Calculated properties

orthorhombic InAlAsSb in Pmm2, no. 25
functional: SCAN+rVV10
volume: 28.2 Å³/atom

cubic ScCu4Ga in F-43m, no. 216
functional: r2SCAN
volume: 13.6 Å³/atom

tialite (aluminum titanate), -1.2% uniaxial strain along [010]
functional: MACE-MPA-0 (machine-learned potential)
volume: 10.4 Å³/atom

hexagonal LaRh2Zn3 in P6/mmm, no. 191
functional: SOGGA
volume: 16.9 Å³/atom

tetragonal WMoSn in I4/mmm, no. 139, at 4.5 GPa
functional: OFR2
volume: 18.0 Å³/atom

tetragonal WMn2Pt in P4/mmm, no. 123, -0.8% uniaxial strain along [110]
functional: LDA
volume: 12.6 Å³/atom

tetragonal AgHf2Ti in P4/mmm, no. 123
functional: HSE06
volume: 19.8 Å³/atom

trigonal Ti3STe5 in P3m1, no. 156
functional: rVV10
volume: 26.7 Å³/atom

trigonal HgMg3STe3 in P3m1, no. 156
functional: LDA
volume: 30.3 Å³/atom

orthorhombic Hf3Rh6Zn2Ga in Immm, no. 71
functional: PET-MAD-S 1.6 (machine-learned potential)
volume: 15.1 Å³/atom

BeO in P63/m
functional: PET-OMAD-S (machine-learned potential)
volume: 8.1 Å³/atom
measured: BeO (P63mc): volume = 6.90 Å³/atom (diffraction)

orthorhombic CdZnSe2 in Pmc21, no. 26
functional: PBEsol
volume: 25.1 Å³/atom

rhombohedral In3GaP3As in R3m, no. 160
functional: LDA
volume: 24.2 Å³/atom

trigonal MgRh3In2 in P-3m1, no. 164
functional: r2SCAN
volume: 15.9 Å³/atom

V2AlC in R-3m
functional: rVV10
volume: 12.4 Å³/atom

Sr2CuI6 in C2/m
functional: rVV10
volume: 36.4 Å³/atom